Q: What does r²SCAN+rVV10 give for Pt2MgSc (#123)?
A: The calculated band gap Eg is 0.00 eV.

Task: estimate the r²SCAN+rVV10 result for Li2V2SeS3 (Pmc21).
Answer: calculated band gap Eg 0.49 eV

Task: estimate the r²SCANh result for Sn3CaS4 (#146).
Answer: calculated band gap Eg 1.58 eV

Task: estimate the HSE06 hybrid DFT result for LaSiO2N (#123).
Answer: calculated band gap Eg 2.67 eV

Task: estimate the GGA-PBEsol result for RhScLiSb (#216).
Answer: calculated band gap Eg 0.96 eV

Q: What does HSE06 hybrid DFT give for Ga2HgGeP4 (#31)?
A: The calculated band gap Eg is 1.81 eV.

Q: What does HSEsol give for CsCN3 (#2)?
A: The calculated band gap Eg is 4.98 eV.

Q: What does HSE06 hybrid DFT give for ordered BaSb1.5As0.5 (#6)?
A: The calculated band gap Eg is 0.00 eV.

Q: What does r²SCANh give for Ti2PoO6 (P-1)?
A: The calculated band gap Eg is 3.62 eV.

Q: What does HSE06 hybrid DFT give for SnSi2O6 (#15)?
A: The calculated band gap Eg is 5.26 eV.

Task: estimate the rev-vdW-DF2 result for Bi2Pd (#139).
Answer: calculated band gap Eg 0.00 eV
Experimentally, it has a band gap of 0 eV (a metal, no gap).

Q: What does GGA-PBEsol give for W2TaHfC (#123)?
A: The calculated band gap Eg is 0.00 eV.